Formula & Space group & Theory & Unit-cell edge length a [Å] & Lattice parameter b [Å] & c [Å] & measured \\
\hline
Cs2Ba3(P2O7)2 & P212121 & DFT (PBEsol) & 8.947 & 9.625 & 18.675 & a = 9.017, b = 9.606, c = 18.689 Å (296 K, diffraction, on the paper's own axes) \\